We ran r²SCAN on Ni5Ag2 (I4/mmm, No. 139) (remark: doubtful) and found that its frequency of the lowest Γ-point optical mode (negative values denote imaginary frequencies) is 66.89 cm⁻¹. We ran BLYP on HfSiC2 (Pmc21, No. 26) (-2.4% biaxial strain in the (001) plane) and found that its elastic strain energy is 12.37 meV per atom and its mean biaxial stress (tension positive) is -6.217 GPa. We ran r²SCAN on SrP3 (C2/m, No. 12) and found that its cell length a is 11.41 Å, its b-axis length is 7.537 Å, its unit-cell edge length c is 4.571 Å, its ρ_calc is 3.314 g/cm^3, its ⟨dNN⟩ is 2.413 Å and its cell angle beta (conventional cell) is 113.0 degrees. Experiment gives it a = 9.199 Å (quoted crystal data, on the paper's own axes). When Lu6As2PSb3 (C2/m) is calculated with optB88-vdW, the electronic DOS in a window of about ±0.4 eV centered on the Fermi energy is 0.171 states/eV per atom. We ran GGA-PBEsol on Si2Se2SO (C2, No. 5) and found that its average electronic part of the relative permittivity is 5.228 and its long-wavelength index of refraction (isotropic average) is 2.287. When HfNb5 (C2/m, No. 12) is calculated with HSE, the ΔEf is 0.1 eV atom⁻¹. When ordered SbSe1.5S0.5 (Cm, No. 8) is calculated with LDA (remark: doubtful: it includes the strain energy of another functional's geometry), the formation energy referenced to the C2/m phases of SbSe2 and SbS2 is -4.663 meV per atom. We ran r²SCAN on AlIrTa (I4mm, No. 107) and found that its ρ(300 K) is 28 micro-ohm cm. We ran PET-OMat-S (machine-learned potential) on Ta2ZrHfN2 (Imma, No. 74) and found that its cell volume per atom is 14 Å³ per atom. We ran rev-vdW-DF2 on AlB3N4 (Cm, No. 8) (+0.8% uniaxial strain along [100]) and found that its elastic strain energy is 0.307 meV per atom and its uniaxial stress σ (positive in tension) is 1.509 GPa. When Ta5Cr (P4/mmm) is calculated with HSE, the electronic DOS in a window of about ±0.2 eV centered on the Fermi energy is 0.990 states/eV per atom. When ScSbSe3 (P21/m, No. 11) (-2% uniaxial strain along [100]) is calculated with PET-OMAD-S+D3(BJ) (machine-learned potential) (remark: without LO-TO splitting), the highest Γ-point phonon frequency is 268 cm⁻¹.